First-principles data

We ran r²SCAN on NbMoSi2 (space group Imm2) and found that its density of states within about 0.2 eV of the Fermi level is 0.569 states/eV per atom, its mean Fermi velocity is 3.353 10⁵ m/s, its Drude plasma energy (mean over directions) is 3.612 eV and its resistivity times mean free path, ρλ (mean over directions) is 15.42 10⁻¹⁶ Ω m².
We ran LDA on Ti<sub>3</sub>Sn (space group Pmmn, No. 59) and found that its density of states within about 0.2 eV of the Fermi level is 1.100 states/eV per atom.
We ran HSE06 on CaAl2GaSi (space group I4mm) and found that its density of states within about 0.2 eV of the Fermi level is 0.367 states/eV per atom.
We ran r²SCAN on L10 NiFe (space group P4/mmm) (+0.5% biaxial strain in the (110) plane) and found that its density of states within about 0.2 eV of the Fermi level is 0.626 states/eV per atom, its spin polarisation near the Fermi level is -52.66 % and its largest spin moment on one atom is 2.966 μB. Experimentally, unstrained NiFe (alloy, Fm-3m) has an ordered moment of 2.6 μB (for Fe, neutron diffuse scattering).
When Co<sub>2</sub>HfSi<sub>2</sub> (space group I4/mmm, No. 139) is calculated with optB88-vdW, the density of states within about 0.2 eV of the Fermi level is 0.535 states/eV per atom.
When HfIrSi<sub>2</sub> (space group Pmn2<sub>1</sub>, No. 31) is calculated with HSE06, the density of states within about 0.2 eV of the Fermi level is 0.287 states/eV per atom.
We ran HSE06 on BaPdInSn (space group R3m) and found that its density of states within about 0.2 eV of the Fermi level is 0.442 states/eV per atom and its mean Fermi velocity is 6.072 10⁵ m/s.
When Nb<sub>2</sub>V<sub>2</sub>GeSi (space group P4mm, No. 99) is calculated with optB86b-vdW, the density of states within about 0.2 eV of the Fermi level is 0.535 states/eV per atom.